Within HSE06, Pb4SSeTe2 (space group C2/m) is found to have a calculated E$_g$^dir of 1.031 eV.

As measured, bulk RhTeCl (C2/m) has a band gap of 0.7 eV (295 K, transmission EELS excitation onset). A two-dimensional (2D) nanosheet of RhTeCl (space group No. 12) (layer count 3) was studied in TASK, where its calculated E$_g$^dir equals 1.290 eV.

In experiments on GaP0.6As0.4 (alloy, F-43m), the smallest direct gap is 2.16 eV (polycrystal, 1e+17 carriers per cm³, 300 K, electroreflectance). Within r²SCAN, the (010) surface of Ga5P3As2 (space group Cm) (3.9 Å film) is found to have a calculated E$_g$^dir of 2.259 eV.

Within HSE06, the (0 1 0) facet of Ga$_2$InBAs$_4$ (space group No. 8) (3.9-Å-thick slab) is found to have a calculated E$_g$^dir of 2.301 eV.